## Ho2CrO2S4 (space group P-1)
r²SCAN+rVV10 results
density: 5.53 g/cm³
energy above competing phases: 81 meV/atom

## BaCoRuO5 (space group P42/mmc)
r2SCAN results
net moment: 0.00 μB/atom

## Sn2PO4F (space group P21/c)
the learned potential PET-MAD, at its own relaxed structure and not DFT's results
volume in a learned potential, at its own relaxed structure: 16.34 Å³ per atom
formation energy in a learned potential, at its own relaxed structures: -2.004 eV per atom
energy above rivals in a learned potential, at its own relaxed structures: 67 meV per atom

## NiZrSnO6 (space group P6322)
r²SCAN+U+rVV10 results
calculated least direct gap: 1.36 eV

## Bi3RuO7 (space group C2221)
r2SCAN results
largest atomic moment: 1.32 μB
magnetisation: 0.00 T
lead of parallel spins over the best other order: -164 meV per magnetic atom

## magnesium ruthenium oxide (MgRu2O6) (space group No. 162)
HSE06 results
remark: the magnetic order is undecided
largest atomic moment: 1.59 μB
magnetisation: 0.00 T

## CoPtGa2O6 (space group R-3m)
r²SCAN+U results
largest atomic moment: 2.63 μB
magnetisation: 0.00 T
size of the spin polarisation at Fermi level: 0.00 %
lead of parallel spins over the best other order: -6 meV per magnetic atom

## LiNbFe2SiP (space group No. 129)
r2SCAN results
bulk modulus: 112 GPa

## intermetallic Y2Fe14Co3 (space group No. 166)
r2SCAN results
volume: 13.6 Å³/atom

## K4CdAsP (space group No. 11), (20-1) facet
r2SCAN results
surface energy: 0.21 J/m2

## MnFe6In4TiO18 (space group No. 18), (100) facet
r²SCAN+U results
ionization energy: 5.21 eV

## intermetallic TiV5Ga2 (space group No. 160)
r2SCAN results
shear modulus: 60 GPa
Young's modulus: 157 GPa

## intermetallic Ru2FeAl (space group No. 123)
r2SCAN results
largest atomic moment: 3.13 μB
magnetisation: 0.00 T
size of the spin polarisation at Fermi level: 0.00 %
lead of parallel spins over the best other order: -28 meV per magnetic atom

## PtSb2S4 (space group No. 12)
r²SCAN+rVV10 results
calculated band gap: 0.73 eV

## GaGeO3 (space group No. 162)
G₀W₀@r²SCAN, before the exciton results
calculated band gap by G0W0, before the exciton: 4.76 eV

## Ba2Fe2O5 (space group Ama2), (011) surface
r2SCAN results
surface energy: 0.66 J/m2

## intermetallic Mn2Fe3Co7Ga2 (space group No. 166)
r2SCAN results
energy of formation: -0.23 eV/atom

## intermetallic ScHg2Sn (space group No. 139), (001) facet
r²SCAN+rVV10 results
surface energy: 0.49 J/m2

## vanadium molybdenum carbide (VMo2C2) (space group No. 166)
PBEsol results
volume: 10.8 Å³/atom

## Ga5As3P2 (space group No. 44)
HSE06 results
volume: 21.9 Å³/atom

## manganese aluminum tin germanide (Mn4AlSnGe) (space group No. 99)
r2SCAN results
volume: 16.3 Å³/atom

## GaSi2Sb (space group No. 9)
r²SCAN+rVV10 results
calculated band gap: 0.54 eV

## Fe2RuAl3 (space group P4/mmm), double counting: fixed, bands: r2scan, kelvin: 600
r²SCAN+DMFT at 600 K with a fixed double counting, paramagnetic results
paramagnet's gap by DMFT: 0.0 eV
paramagnet's largest lasting local moment along one axis by DMFT: 0.88 μB
largest instantaneous local moment along one axis by DMFT: 1.83 μB

## Rb6PbMgSc4S12 (space group No. 2), start: r²SCAN
GW (G₀W₀@r²SCAN) results
calculated band gap: 1.85 eV

## yttrium zirconium silicide (Y4ZrSi) (space group No. 12)
r2SCAN results
net moment: 0.01 μB/atom

## beryllium tungsten nitride (Be3WN4) (space group No. 186)
HSE06 results
calculated least direct gap: 4.47 eV

## FeGeTe3 (space group No. 29)
r²SCAN+rVV10 results
energy of formation: -0.02 eV/atom

## Fe8O9(OH)6 (space group C2)
r²SCAN+U+rVV10 results
energy of formation: -1.48 eV/atom

## silver orthovanadate (space group No. 33)
HSEsol results
volume: 14.0 Å³/atom
experimental value: Ag3VO4 (C2/c): volume 14.55 Å³/atom (153 K, diffraction)

## lanthanum chromium arsenide (LaCr3As3) (space group No. 160)
r²SCAN+rVV10 results
volume: 19.9 Å³/atom

## lanthanum oxide (space group No. 167)
r2SCAN results
volume: 17.6 Å³/atom
experimental value: La2O3 (Ia-3): volume 18.62 Å³/atom (diffraction)

## SrYO2 (space group P21/m)
r2SCAN results
density: 4.62 g/cm³
energy above competing phases: 63 meV/atom
cohesive energy: 6.01 eV/atom
states at Fermi level: 0.08 per eV per atom